Benchmark for defect chalcopyrite HgAl2Se4 (I-4)

### Lattice constant a
| source | value | notes |
|---|---|---|
| GGA-PBEsol | 5.737 Å | calculated |
| measured | 5.708 Å | defect chalcopyrite, 298 K |
| measured | 5.696 Å | - |
| measured | 5.71 Å | - |

### Volume
| source | value | notes |
|---|---|---|
| GGA-PBEsol | 25.34 Å³/atom | calculated |
| HSEsol | 25.15 Å³/atom | calculated |
| HSE06+D3 | 24.56 Å³/atom | calculated |
| PET-OMAD-S (machine-learned potential) | 25.29 Å³/atom | calculated |
| PBEsol+D3(BJ) | 24.13 Å³/atom | calculated |
| HSE | 26.16 Å³/atom | calculated |
| PET-MAD-S 1.6 (machine-learned potential) | 26.11 Å³/atom | calculated |
| r2SCAN+rVV10 | 25.52 Å³/atom | calculated |
| GGA-PBE | 26.86 Å³/atom | calculated |
| PBEsol+D3 | 24.94 Å³/atom | calculated |
| DFT-LDA | 24.4 Å³/atom | calculated |
| r²SCAN | 26.09 Å³/atom | calculated |
| vdW-DF-cx | 25.4 Å³/atom | calculated |
| PET-OMAD-S+D3(BJ) (machine-learned potential) | 24.07 Å³/atom | calculated |
| measured | 24.99 Å³/atom | diffraction |

### Bulk modulus
| source | value | notes |
|---|---|---|
| PET-OMAD-S (machine-learned potential) | 35.55 GPa | calculated |
| r2SCAN+rVV10 | 41 GPa | calculated |
| DFT-LDA | 40.9 GPa | calculated |
| r²SCAN | 38 GPa | calculated |
| GGA-PBEsol | 36.62 GPa | calculated |
| PET-MAD-S 1.6 (machine-learned potential) | 37.67 GPa | calculated |
| measured | 66 GPa | defect chalcopyrite |